Computed values

Calculations on a neutral Pd-on-Cd antisite defect (Pd_Cd) in Cd1 Li2 Pd1 (Fm-3m, #225) (32-atom supercell) with PW91 yield a DOS within ~0.4 eV of EF of 0.306 states/eV per atom.
Calculations on a neutral Si-on-W antisite defect (Si_W) in Mo1 Si2 W1 (P-6m2, #187) (36-atom supercell) with DFT (PBE) yield a DOS within ~0.4 eV of EF of 0.418 states/eV per atom.
Experiment gives Ni (Fm-3m) an ordered moment of 0.62 μB (for Ni, neutron scattering). With DFT (PBE), we obtain for Ni (Fm-3m) a DOS within ~0.4 eV of EF of 1.534 states/eV per atom, a near-EF spin polarization of -68.95 % and a max. atomic spin moment ms of 0.657 μ_B.
Calculations on a neutral Hg vacancy in BaHg (Pm-3m) (32-atom cell) with DFT (PBEsol) yield a DOS within ~0.4 eV of EF of 0.716 states/eV per atom.
Calculations on Pt2Si3 (P63/mmc) with r²SCAN+rVV10 yield a DOS within ~0.4 eV of EF of 0.232 states/eV per atom.
With DFT (PBEsol), we obtain for beta-tin elemental silicon a DOS within ~0.4 eV of EF of 0.392 states/eV per atom.
Calculations on Hf substituting for Ta in TaNb3N4 (P-6m2) (1 in 4) with DFT (LDA) (remark: doubtful) yield a DOS within ~0.4 eV of EF of 0.191 states/eV per atom.
With DFT (PBE), we obtain for HfIr3 (Pm-3m) a DOS within ~0.4 eV of EF of 0.717 states/eV per atom.
Calculations on Cu at the Ni position (Cu_Ni) in dinickel boride (Ni2B) (I4/mcm, #140) (1 out of 16) with DFT (r2SCAN) yield a DOS within ~0.4 eV of EF of 0.576 states/eV per atom.
Calculations on Sb at the Sn position (Sb_Sn) (site 2 of 2) in Ge1 Si3 Sn1 (R3m, #160) (1 out of 6) with DFT (PBEsol) (remark: doubtful: it relaxed to a cell whose proportions differ from the given one's by over 8%) yield a DOS within ~0.4 eV of EF of 0.149 states/eV per atom.
With rev-vdW-DF2, we obtain for Te at the Se position (Te_Se) (next to 2 Nb and 1 W) in Nb1 S3 Se1 W1 (P1, #1) (1 out of 4) a DOS within ~0.4 eV of EF of 0.447 states/eV per atom.
With DFT (LDA), we obtain for a neutral Se vacancy (site 3 of 3) in Cu2SSe (P3m1) (36-atom cell) a DOS within ~0.4 eV of EF of 0.334 states/eV per atom.
Calculations on a neutral C interstitial (C_i) in C4 Hf5 N1 (R-3m, #166) (30-atom supercell) with DFT (PBEsol) yield a DOS within ~0.4 eV of EF of 0.205 states/eV per atom.
With DFT (PBE), we obtain for Sn at the In position (Sn_In) in hafnium indium carbide MAX phase ((0001) biaxial strain ε∥ = +1.5% (ordered-cell indexing), 25% Sn) a DOS within ~0.4 eV of EF of 0.280 states/eV per atom.
With DFT (r2SCAN), we obtain for Zn at the Al position (Zn_Al) (14-fold site) in Al3 Cu2 Ir1 (C2/m, #12) (1 out of 12) a DOS within ~0.4 eV of EF of 0.223 states/eV per atom.
Calculations on Al1 In1 Nb6 (Pm-3, #200) with LAK yield a DOS within ~0.4 eV of EF of 1.216 states/eV per atom.
With GFN1-xTB (tight binding), we obtain for a neutral S vacancy defect (Vac_S) (site 2 of 4) in Nb1 S8 Ta1 W2 (Imm2, #44) (24-atom supercell) a DOS within ~0.4 eV of EF of 0.364 states/eV per atom.
Calculations on Sr2CuWO6 (I4/m) with TPSS (remark: doubtful) yield a DOS within ~0.4 eV of EF of 0.087 states/eV per atom and a near-EF spin polarization of -61.50 %.
Calculations on B at the C position (B_C) in C1 Ge1 Si2 (R3m, #160) (1 out of 7) with DFT (PBEsol) yield a DOS within ~0.4 eV of EF of 0.181 states/eV per atom.
With rSCAN, we obtain for Al1 In3 N4 Ti12 (Im-3m, #229) a DOS within ~0.4 eV of EF of 0.988 states/eV per atom.
With DFT (r2SCAN), we obtain for a neutral H vacancy defect (Vac_H) in fluorite-type niobium dihydride (24-atom supercell) a DOS within ~0.4 eV of EF of 0.333 states/eV per atom.
Calculations on Ti2CSn MAX phase (P63/mmc, #194) with DFT (LDA) yield a DOS within ~0.4 eV of EF of 0.483 states/eV per atom.
Calculations on white tin (elemental tin) with rVV10 yield a DOS within ~0.4 eV of EF of 0.497 states/eV per atom.
With PBE+D3, we obtain for a neutral Sn vacancy defect (Vac_Sn) (next to 3 S and 3 Se) in S2 Se1 Sn2 Te1 (P3m1, #156) (24-atom supercell) (remark: doubtful) a DOS within ~0.4 eV of EF of 0.341 states/eV per atom.
Calculations on Sb substituting for Ge in GeSi7 (R3) (1 in 4) with revPBE (remark: doubtful) yield a DOS within ~0.4 eV of EF of 0.184 states/eV per atom.
When SrRuO3 (perovskite, Pnma) is measured, the ordered moment is 1.4 μB (for Ru, neutron diffraction). Calculations on tetragonal monostrontium ruthenate (I4/mcm, #140) with DFT (PBEsol) yield a DOS within ~0.4 eV of EF of 0.563 states/eV per atom, a near-EF spin polarization of -20.24 % and a max. atomic spin moment ms of 1.189 μ_B.
With DFT (PBEsol), we obtain for a neutral Ta-on-Mo antisite defect (Ta_Mo) in Mo1 S4 Ta1 (P-6m2, #187) (24-atom supercell) (remark: doubtful) a DOS within ~0.4 eV of EF of 0.447 states/eV per atom.
With DFT (r2SCAN), we obtain for N5 Ti3 Zr2 (C2/m, #12) a DOS within ~0.4 eV of EF of 0.402 states/eV per atom.
Calculations on Sb at the Ge position (Sb_Ge) (site 1 of 5) in C2 Ge5 Si3 (Cm, #8) (10% Sb doping) with DFT (PBE) yield a DOS within ~0.4 eV of EF of 0.130 states/eV per atom.
With DFT (LDA), we obtain for Fe7Co4Ni3 (P4/mmm) a DOS within ~0.4 eV of EF of 1.204 states/eV per atom, a near-EF spin polarization of -63.24 % and a max. atomic spin moment ms of 2.622 μ_B.
With DFT (PBE), we obtain for C6 Ge1 Pb1 Si6 Sn2 (Pm, #6) a DOS within ~0.4 eV of EF of 0.177 states/eV per atom.
With DFT (r2SCAN), we obtain for Zn at the Si position (Zn_Si) (site 4 of 4) in Ir1 Pt3 Si4 (Pm, #6) (1 out of 16) a DOS within ~0.4 eV of EF of 0.205 states/eV per atom.